ordered Mg₀.₇₅Cd₀.₂₅Se (Pmn2₁)
functional: r2SCAN
volume per atom: 27 Å3/atom

CdAs₂ (I4₁22)
functional: HSE06+D3
volume per atom: 24 Å3/atom

Ga₂In₆PtO₈ (Fm3̄m)
functional: r2SCAN
volume per atom: 15 Å3/atom

PtAgO₂ (P2/m)
functional: r2SCAN
volume per atom: 14 Å3/atom

Ag₅Ca₂ (Ibam)
functional: r2SCAN
volume per atom: 22 Å3/atom

Bi₂SnAu₃ (Cmcm)
functional: r2SCAN+rVV10
volume per atom: 24 Å3/atom

InDy₂Te (Cmcm)
functional: r2SCAN+rVV10
volume per atom: 28 Å3/atom

Pd₃B (Pnma)
functional: r2SCAN
volume per atom: 13 Å3/atom
measured: volume 12.49 Å³/atom (diffraction)

HfZnO₃ (R3̄c)
functional: PBE0
volume per atom: 12 Å3/atom

Ca2CuGa3 (Cm)
functional: r2SCAN
volume per atom: 20 Å3/atom

Zn₉Ag₂Y₃ (Immm)
functional: r2SCAN+rVV10
volume per atom: 18 Å3/atom

Sn₃HfCu₈S₁₂ (P1)
functional: B3LYP
volume per atom: 22 Å3/atom